Simulation summary

Calculations on LaVI5O16 (space group No. 14) with r²SCAN+D3 yield a spin moment of V of 0.70 μB.
With HSE06+D3, we obtain for TlBiS2 (space group No. 166) an energy of formation of -0.5 eV per atom.
Calculations on Na2Ti3O7 (space group No. 11) with vdW-DF2 (remark: without LO-TO splitting) yield a top optical phonon of 852 cm⁻¹.
When LiGaSe2 (Pna21) is measured, the band gap is 3.13 eV (295 K, optical transmittance). With HSE06 with spin-orbit coupling, we obtain for orthorhombic LiGaSe2 (structure from r2SCAN relaxation) a calculated least direct gap of 3.09 eV.
Calculations on K3Nb2AsSe11 (space group No. 9) (based on the r²SCAN-rVV10 crystal structure) with G0W0 and the Bethe-Salpeter equation, for the lowest exciton, which may be dark or indirect yield a calculated optical gap of 1.86 eV.
In experiments on CsGdHgSe3 (Cmcm), a = 4.238, b = 15.73, c = 11.011 Å (153 K, diffraction, on the paper's own axes). Calculations on CsGdHgSe3 (space group No. 63) with GGA-PBEsol yield a lattice constant a of 4.243 Å, a lattice constant b of 15.867 Å and a lattice constant c of 10.985 Å.
Calculations on orthorhombic LaFeO3 (space group Pnma) (on the r2SCAN+U structure) with PBE0 yield a calculated band gap of 4.4 eV.
When MnS (rock salt, Fm-3m) is measured, the highest zone-centre phonon is 185 cm⁻¹ (infrared reflectance). Calculations on beta-MnS (space group F-43m) with BEEF-vdW (remark: without LO-TO splitting) yield a top optical phonon of 266 cm⁻¹.
Experiment gives Cu3Mg(OH)6Cl2 (P-3m1) a = 6.273, c = 5.747 Å (293 K, diffraction). With PBE0, we obtain for haydeeite (Cu3Mg(OH)6Cl2) a lattice constant a of 6.270 Å and a lattice constant c of 5.803 Å.
Calculations on Li3BO3 (space group P21/c) with PBE+D3 yield a lattice constant a of 3.214 Å, a lattice constant b of 9.119 Å, a lattice constant c of 8.263 Å and a cell angle β of 100.85 degrees.
In experiments on La2O3 (P-3m1), the band gap is 5.7 eV. Calculations on hexagonal La2O3 with HSEsol yield a calculated band gap of 5.2 eV.
Calculations on Eu3S4 (space group I-43d) with optB86b-vdW yield a spin moment of Eu of 6.43 μB.
Experimentally, ReSi (P213) has a = 4.775 Å (FeSi type). Calculations on ReSi (space group No. 198) with optB88-vdW yield a lattice constant a of 4.815 Å.
With OFR2, we obtain for CeRhAs (space group Pnma) an isotropic shear modulus of 33.7 GPa, an isotropic Young's modulus of 92.0 GPa, an isotropic Poisson's ratio of 0.366, an elastic constant C11 of 120 GPa, an elastic constant C12 of 62.9 GPa and an elastic constant C13 of 91.3 GPa.
Experiment gives Fe7C3 (phase not stated) a bulk modulus of 186 GPa (300 K, ferromagnetic, powder X-ray diffraction). Calculations on orthorhombic Fe7C3 (space group No. 62) with AM05 yield a bulk modulus of 265 GPa.
Calculations on CuHg(SeO3)2 (space group No. 14) (structure from r2SCAN relaxation) with r²SCAN0 yield a calculated band gap of 5.1 eV.
Experiment gives BeBr2 (Ibam) a volume of 26.77 Å³/atom (diffraction). With revPBE+D3, we obtain for BeBr2 (space group No. 72) a volume of 26 Å³ per atom.
Calculations on CsCl-type CoAl with r²SCAN yield a spin moment of Co of 0.60 μB.
In the lab, SrCu2O2 (I41/amd) shows a band gap of 3.2 eV (p-type). Calculations on SrCu2O2 (space group No. 141) (structure from r2SCAN relaxation) with PBE0 yield a calculated band gap of 3.9 eV.
Calculations on Pd2ZrSn (space group No. 225) with revPBE+D3 yield an energy of formation of -0.8 eV per atom.
With revTPSS, we obtain for PbFeO(BO3) (space group No. 62) an energy of formation of -1.6 eV per atom.
Calculations on LuNiSi3 (space group No. 65) with revPBE+D3 yield a longitudinal speed of sound of 6.16 km/s, a transverse speed of sound of 3.68 km/s and a Debye temperature of 490 K.
As measured, IrO2 (P42/mnm) has a cohesive energy of 4.6736 eV per atom (tetragonal, 0 K). With RPA, we obtain for rutile IrO2 (structure from r2SCAN relaxation) a cohesive energy of 4.85 eV per atom.
When InP (F-43m) is measured, a = 5.87 Å (300 K). Calculations on zincblende InP (space group No. 216) with optB88-vdW yield a lattice constant a of 5.950 Å.
In experiments on Ba2NiWO6 (Fm-3m), the ordered moment is 2.3 μB (perovskite, for Ni, neutron diffraction). Calculations on Ba2NiWO6 (space group No. 225) with B3LYP yield a spin moment of Ni of 1.72 μB.
Experiment gives ZnIn2Te4 (I-4) a band gap of 1.4 eV (roughly, a direct gap, at an unstated temperature, by optical absorption). Calculations on defect chalcopyrite ZnIn2Te4 (based on the r²SCAN-rVV10 crystal structure) with PBEsol-1/2 yield a calculated band gap of 1.8 eV.
In the lab, FeSb2S4 (Pnma) shows a volume of 21.77 Å³/atom (diffraction). Calculations on berthierite (FeSb2S4) (space group Pnma) with B3LYP yield a volume of 26 Å³ per atom.
With PBE0, we obtain for chalcopyrite ZnGeP2 (space group I-42d) an isotropic shear modulus of 54.3 GPa, an isotropic Young's modulus of 134 GPa, an isotropic Poisson's ratio of 0.236, an elastic constant C11 of 135 GPa, an elastic constant C12 of 57.3 GPa and an elastic constant C13 of 60.4 GPa.
With HSEsol, we obtain for ZrTe3O8 (space group No. 206) (remark: of the electrons alone, at long wavelengths) a refractive index of 2.03 and a birefringence of 0.000.
Calculations on C15 TaCo2 (space group Fd-3m) with HSE06 yield a spin moment of Co of 1.94 μB.
In experiments on V2CAs (P63/mmc), the Debye temperature is 444 K (211 MAX phase, calorimetric). Calculations on V2CAs MAX phase with LAK yield a longitudinal speed of sound of 7.61 km/s, a transverse speed of sound of 4.44 km/s and a Debye temperature of 637 K.
Calculations on Re2Al (space group I4/mmm) with vdW-DF3-opt2 yield a volume of 14 Å³ per atom.